Task: estimate the HSE06@PBE result for B₆P₅N (Cm, monoclinic) (applied [100]–[010] shear of +1.5%).
Answer: theoretical minimum vertical band gap 2.676 eV

Q: What does DFT-PBE give for Li₂NbSbO₆ (R3, rhombohedral)?
A: The theoretical minimum vertical band gap is 2.967 eV.

Task: estimate the GW (G0W0@PBE) result for KNbO3 (Amm2).
Answer: theoretical minimum vertical band gap 4.064 eV

Q: What does HSEsol give for a two-dimensional structure of ScInSb₂Se₆?
A: The theoretical minimum vertical band gap is 1.626 eV.

Task: estimate the PBE0@PBE result for Li₄TeO₅ (P-1, triclinic) (-4.5% (010) biaxial strain).
Answer: theoretical minimum vertical band gap 5.739 eV

Measurements on C (diamond, Fd-3m) find a smallest direct gap of 7.02 eV (single crystal, 295 K, reflectance).
Task: estimate the B3LYP result for BC8 C.
Answer: theoretical minimum vertical band gap 4.321 eV

In experiments on unstrained BaZrO3 (cubic perovskite, Pm-3m), the smallest direct gap is 4.86 eV (UV-visible transmittance).
Task: estimate the GW (G0W0@PBEsol) result for cubic perovskite BaZrO₃ (+3% (001) biaxial strain).
Answer: theoretical minimum vertical band gap 4.683 eV

Task: estimate the HSEsol result for ordered Hf₀.₂₅Zr₀.₇₅O₂ (C222, orthorhombic).
Answer: theoretical minimum vertical band gap 5.577 eV

Measurements on unstrained SiC (cubic, F-43m) find a smallest direct gap of 6.0 eV (300 K).
Q: What does GFN1-xTB (tight binding) give for 21R-SiC (+2.4% (0001) biaxial strain)?
A: The theoretical minimum vertical band gap is 2.951 eV.

Task: estimate the GW (G0W0@PBE) result for RuFe3C4 (R3).
Answer: theoretical minimum vertical band gap 0.590 eV

Q: What does DFT-HSE06 give for NbFeP (F-43m, cubic)?
A: The theoretical minimum vertical band gap is 2.251 eV.

In the lab, Sb2SeTe2 (alloy, R-3m) shows a band gap of 0.24 eV (300 K, infrared transmission).
Q: What does DFT-HSE06 give for Sb₂SeTe₂ (R3m, rhombohedral)?
A: The theoretical minimum vertical band gap is 0.672 eV.

As measured, BaTiO3 (Pm-3m) has a band gap of 3.41 eV (thermal gap from high-temperature equilibrium conductivity (above 600 C), conductivity minimum vs PO2).
Q: What does DFT-PBEsol give for cubic BaTiO3 (Pm-3m)?
A: The theoretical minimum vertical band gap is 1.873 eV.

Task: estimate the PBE0@PBE result for α-BeI₂ (Ibam, orthorhombic).
Answer: theoretical minimum vertical band gap 5.614 eV

Task: estimate the DFT-PBEsol result for ZrSiO4 (C2/m).
Answer: theoretical minimum vertical band gap 4.366 eV

In experiments on In0.75Ga0.25P (P63mc), the band gap is 1.6 eV (nanostructure, 10 K, photoluminescence assigned to band-to-band emission).
Q: What does HSE06@PBE give for In3GaP4 (P-43m) (-3% biaxial strain in the (001) plane)?
A: The theoretical minimum vertical band gap is 1.617 eV.

Task: estimate the DFT-HSE06 result for TlAlCl₄ (I4/mcm, tetragonal).
Answer: theoretical minimum vertical band gap 4.801 eV

Task: estimate the RPBE result for InGaPAs (R3m) (+1.5% biaxial strain in the (0001) plane) (remark: doubtful: the gap is so narrow that the bands may be crossed or inverted).
Answer: theoretical minimum vertical band gap 0.141 eV

Task: estimate the vdW-DF result for HgZn₃S₂Se₂ (Cm, monoclinic) (-1.5% axial strain in the [100] direction).
Answer: theoretical minimum vertical band gap 0.790 eV

Task: estimate the mBJ result for ordered Sn₀.₇₅Si₀.₂₅O₂ (R-3, rhombohedral).
Answer: theoretical minimum vertical band gap 2.686 eV

Experimentally, LiMgN (alloy, Fm-3m) has a band gap of 3.2 eV (photoacoustic spectroscopy).
Q: What does HSE06@PBE give for orthorhombic LiMgN?
A: The theoretical minimum vertical band gap is 3.516 eV.

Task: estimate the GW (G0W0@PBE) result for SnF₂ (Fm-3m, cubic).
Answer: theoretical minimum vertical band gap 5.016 eV

Q: What does HSE06+SOC give for LiCuCl₂ (R-3m, rhombohedral) (at 9 GPa)?
A: The theoretical minimum vertical band gap is 4.849 eV.

As measured, unstrained In3PAs2 (alloy, F-43m) has a band gap of 0.7 eV (0 K, transmission edge and photoluminescence).
Task: estimate the DFT-HSE06 result for In₃PAs₂ (I-4m2, tetragonal) (-1.5% (001) biaxial strain).
Answer: theoretical minimum vertical band gap 0.805 eV

Task: estimate the revPBE result for LuYAl2O6 (P4/mmm).
Answer: theoretical minimum vertical band gap 3.704 eV

Task: estimate the HSE06@PBE result for PbZnS₂ (P3m1, trigonal).
Answer: theoretical minimum vertical band gap 2.204 eV

Q: What does PBE+D3(BJ) give for InGa₃P₂As₂ (Pmm2, orthorhombic) (+0.5% (001) biaxial strain)?
A: The theoretical minimum vertical band gap is 0.674 eV.

Q: What does DFT-PBEsol give for Al₃As₂Sb (I-4m2, tetragonal)?
A: The theoretical minimum vertical band gap is 1.104 eV.

Experiment gives unstrained SiO2 (P42/mnm) an optical gap of 8.75 eV (single crystal, 290 K, optical absorption threshold).
Q: What does PBE0@PBE give for low quartz (SiO₂) (+1.6% biaxial strain in (0001), no Poisson relaxation)?
A: The theoretical minimum vertical band gap is 8.519 eV.

Task: estimate the PBE0@PBE result for MgAlSe₂I (P2/m, monoclinic).
Answer: theoretical minimum vertical band gap 2.920 eV

When Ga3AlN4 (alloy, P63mc) is measured, the band gap is 3.95 eV (film, 106 nm, 300 K, spectroscopic ellipsometry).
Q: What does HSE06@PBE give for Ga3AlN4 (Pmc21)?
A: The theoretical minimum vertical band gap is 3.471 eV.

Measurements on GaN (hexagonal, P63mc) find a band gap of 3.5 eV (0 K).
Q: What does HSE06@PBE give for GaN (P6₃/mmc, hexagonal)?
A: The theoretical minimum vertical band gap is 2.822 eV.